First-principles data

Q: What does DFT-HSE06 give for Pr$_{2}$C$_{2}$Te (space group C2/c) (remark: 4f levels left out)?
A: The calculated E$_{g}$ is 0.00 eV.

Q: What does DFT-r2SCAN give for CdGaPS (space group R3m)?
A: The mass density is 4.52 g/cm^3, the energy relative to competing phases is 39 meV per atom and the atomization energy per atom is 3.19 eV atom⁻¹.

Q: What does DFT-r2SCAN give for the (101) surface of Ti2P (space group Pnma)?
A: The specific surface energy is 2.02 J/m2.

Task: estimate the DFT-r2SCAN result for a (11$\bar{2}$6)-oriented surface of Zr$_{3}$N$_{2}$ (space group R$\bar{3}$c).
Answer: specific surface energy 2.18 J/m2

Q: What does r²SCANh give for Mg$_{2}$VO$_{3}$ (space group P$\bar{3}$m1)?
A: The E$_{f}$ is -2.84 eV atom⁻¹.

Task: estimate the Boltzmann equation in r²SCAN, with Te's mass set to 79 result for Cu2GeTeS2 (space group Imm2) (temperature: 300, mass of: Te, mass: 79.0).
Answer: off-diagonal share of the phonon thermal conductivity at 300 K from r2SCAN Boltzmann transport with one atomic species assigned a different mass 2.02 %, r2SCAN BTE 4ph share of heat-carrying phonon scattering at T = 300 K with mass substitution on one element 14.1 %, phonon mean free path at 50% cumulative lattice thermal conductivity at 300 K (BTE, r2SCAN, one element's mass changed) 126.3 nm, κ$_{L}$ along a at 300 K (BTE, r2SCAN, one element's mass modified) 6.18 W/m·K, b-direction κ$_{ph}$ at 300 K from the Peierls–Boltzmann equation at the r²SCAN level, with one element assigned a different atomic mass 4.55 W/m·K and phonon thermal conductivity in the c direction at 300 K from the BTE with r2SCAN force constants and one element assigned a different mass 4.59 W/m·K

Q: What does Boltzmann equation in r²SCAN give for ZnGaAsS (space group R3m)?
A: The fraction of the phonon thermal conductivity carried by interband tunneling at 300 K (r2SCAN BTE) is 0.54 %, the lattice thermal conductivity anisotropy ratio κ$_{max}$/κ$_{min}$ at 300 K (BTE, r2SCAN) is 1.02, the smallest principal value of the lattice thermal conductivity tensor at 300 K from the Boltzmann transport equation with r²SCAN is 19.97 W/m·K, the average relative linewidth ⟨Γ/ω⟩ at 300 K from the r2SCAN phonon Boltzmann equation is 1.43 % and the mean phonon thermal conductivity at 300 K calculated with the r2SCAN functional is 20.26 W/m·K.

Q: What does DFT-r2SCAN give for Sc$_{2}$SnTe$_{4}$ (space group C2/m)?
A: The maximum directional lattice thermal conductivity at 300 K from the Boltzmann transport equation with r2SCAN is 1.40 W/m·K and the r2SCAN lattice thermal conductivity for 50 nm grains normalized to the bulk value at 300 K is 71.2 %.

Task: estimate the r²SCAN+rVV10 result for HfGeS (space group P4/nmm).
Answer: rigidity modulus 91 GPa and Young's modulus 224 GPa

Task: estimate the DFT-r2SCAN result for Pt8In2P (space group P4/mmm).
Answer: E$_{f}$ -0.48 eV atom⁻¹

Q: What does r²SCAN+DMFT at 600 K with a fixed double counting give for Fe$_{4}$AlGe (space group C2/m)?
A: The visible light transmittance of a 10 nm metal film (DMFT) is 26 %, the energy gap of the paramagnetic phase in the DMFT optical-response calculation is 0.0 eV, the ∫σ$_{DMFT}$(ω)dω/∫σ$_{band}$(ω)dω for ħω below 0.5 eV is 63 %, the α(5000 nm) from DMFT is 30.4 per μm, the reflectivity at 5000 nm (DMFT) is 85 % and the α$_{sol}$ (flat surface, DMFT) is 41.3 %.

Task: estimate the DFT-r2SCAN result for Co$_{2}$MnSn (space group Fm$\bar{3}$m).
Answer: E$_{f}$ -0.13 eV atom⁻¹
Experiment gives Co2MnSn (Fm-3m) a formation enthalpy of -62.5 kJ/mol (give or take 0.029, at 298 K, by direct synthesis calorimetry).

Task: estimate the r²SCAN+rVV10 result for BaMnSe$_{2}$ (space group Pnma).
Answer: mass density 5.09 g/cm^3, energy relative to competing phases 10 meV per atom and atomization energy per atom 4.44 eV atom⁻¹

Q: What does DFT-HSE06 give for RbYAs$_{4}$O$_{12}$ (space group C2/c)?
A: The calculated smallest direct gap is 5.23 eV.

Q: What does DFT-r2SCAN give for SrAu$_{2}$S$_{2}$ (space group I4$_{1}$/amd)?
A: The r2SCAN-BTE κ$_{l}$ ∥ a at 300 K is 1.92 W/m·K, the lattice contribution to the thermal conductivity along b at 300 K (Boltzmann transport, r2SCAN meta-GGA) is 1.92 W/m·K, the c-axis phonon thermal conductivity κ$_{ph}$ at T = 300 K (Boltzmann transport equation, r²SCAN meta-GGA) is 1.37 W/m·K, the phonon mean-free-path at a normalised accumulated thermal conductivity of 0.5 at 300 K (Peierls–Boltzmann equation, r²SCAN) is 14.7 nm, the mean κ$_{lat}$ at 300 K with no phonon–isotope scattering (r2SCAN phonon BTE) is 1.74 W/m·K and the 4-phonon to total scattering rate ratio for heat-carrying modes (phonon BTE, r2SCAN, 300 K) is 24.9 %.

Task: estimate the DFT-HSE06 result for SrCaYRuO6 (space group Pc) (remark: without spin-orbit coupling).
Answer: hole Fermi surface complexity factor (HSE06) 1.1, HSE06 hole effective mass along the lightest direction 2.33 m_e, HSE06 hole effective mass along the heaviest direction 24.81 m_e, minimum vertical separation between the two highest valence bands near the VBM (HSE06) 0.12 eV, assured valence-band Fermi surface complexity factor N$_{v}$*K* from HSE06 1.1 and assured valence-band density of states effective mass at the HSE06 level 3.29 m_e

Q: What does r²SCAN+U give for Mn$_{3}$Cr$_{3}$O$_{8}$ (space group C2/m)?
A: The calculated E$_{g}$ is 0.98 eV.

Q: What does DFT-HSE06 give for YAlTeO$_{6}$ (space group P312) (temperature: 300)?
A: The c-axis lattice thermal conductivity at 300 K from the Boltzmann transport equation with HSE06 is 10.57 W/m·K.

Task: estimate the DFT-r2SCAN result for Ti$_{2}$Ta$_{2}$C$_{3}$ (space group R$\bar{3}$m).
Answer: net spin moment 0.00 μ_B/atom

Q: What does G0W0 with the Bethe-Salpeter equation (from r²SCAN) give for LiCaMgSiN$_{3}$ (space group C2/m)?
A: The lowest G₀W₀-BSE excitation energy at Q = 0 is 4.71 eV and the calculated exciton binding energy included in the optical gap is 0.55 eV.

Task: estimate the Boltzmann equation in r²SCAN, with Ga's mass set to 27 result for stannite CuZn$_{2}$GaS$_{4}$ (temperature: 300, mass of: Ga, mass: 27.0).
Answer: off-diagonal share of the phonon thermal conductivity at 300 K from r2SCAN Boltzmann transport with one atomic species assigned a different mass 1.16 %, r2SCAN BTE 4ph share of heat-carrying phonon scattering at T = 300 K with mass substitution on one element 13.5 %, phonon mean free path at 50% cumulative lattice thermal conductivity at 300 K (BTE, r2SCAN, one element's mass changed) 296.9 nm, κ$_{L}$ along a at 300 K (BTE, r2SCAN, one element's mass modified) 12.77 W/m·K, b-direction κ$_{ph}$ at 300 K from the Peierls–Boltzmann equation at the r²SCAN level, with one element assigned a different atomic mass 12.77 W/m·K and phonon thermal conductivity in the c direction at 300 K from the BTE with r2SCAN force constants and one element assigned a different mass 13.48 W/m·K

Task: estimate the r²SCAN+rVV10 result for CaIn2Bi (space group P4/mmm).
Answer: mass density 7.24 g/cm^3, energy relative to competing phases 38 meV per atom, atomization energy per atom 2.97 eV atom⁻¹ and N(E$_{F}$) 0.38 per eV per atom

Q: What does DD-r²SCANH with spin-orbit coupling give for InNbO4 (space group P2/c)?
A: The calculated E$_{g}$ is 5.62 eV.

Q: What does r²SCAN+rVV10 give for the (10-17) surface of Bi2Sb2Te3 (space group R-3m)?
A: The E$_{vac}$ − E$_{F}$ is 4.32 eV.

Task: estimate the DFT-HSE06 result for ZnInAsSe (space group R3m).
Answer: calculated E$_{g}$ 0.98 eV

Q: What does DFT-r2SCAN give for Mg2ZrCu (space group I4/mmm)?
A: The net spin moment is 0.00 μ_B/atom.

Task: estimate the r²SCAN+rVV10 result for a (22$\bar{1}$)-oriented surface of In$_{5}$As$_{3}$Se$_{3}$ (space group Cm).
Answer: specific surface energy 0.68 J/m2

Q: What does Boltzmann equation in the hybrid HSE06 give for Cu$_{2}$MgSiS$_{4}$ (space group I$\bar{4}$2m)?
A: The relative weight of the Wigner coherence term in κ$_{lat}$ at 300 K (BTE with the HSE06 hybrid functional) is 3.29 %, the ratio of maximum to minimum directional lattice thermal conductivity at 300 K from the Boltzmann transport equation with HSE06 is 1.23, the lowest directional lattice thermal conductivity at 300 K from the Boltzmann transport equation with HSE06 is 4.65 W/m·K, the HSE06-BTE average phonon linewidth normalized by frequency at 300 K is 2.89 % and the directionally averaged HSE06 κ$_{L}$ at 300 K is 5.35 W/m·K.

Task: estimate the phonons at Γ and the response to a field (r²SCAN+rVV10) result for Al$_{2}$BiAs (space group I$\bar{4}$2d).
Answer: ε$_{s}$ (AMSET input) 13.0 and effective polar optical phonon energy 38 meV

Task: estimate the DFT-r2SCAN result for Ga$_{2}$Si$_{2}$O$_{7}$ (space group C2/m).
Answer: mass density 4.47 g/cm^3, energy relative to competing phases 60 meV per atom and atomization energy per atom 5.71 eV atom⁻¹

Q: What does r²SCAN+rVV10 give for Ba$_{2}$MnS$_{3}$ (space group Pnma)?
A: The phonon mean-free-path at a normalised accumulated thermal conductivity of 0.5 at 300 K (Peierls–Boltzmann equation, r²SCAN) is 41.6 nm and the 4-phonon to total scattering rate ratio for heat-carrying modes (phonon BTE, r2SCAN, 300 K) is 4.7 %.

Task: estimate the DFT-HSE06 result for half-Heusler YPdSb (space group F-43m).
Answer: calculated smallest direct gap 1.35 eV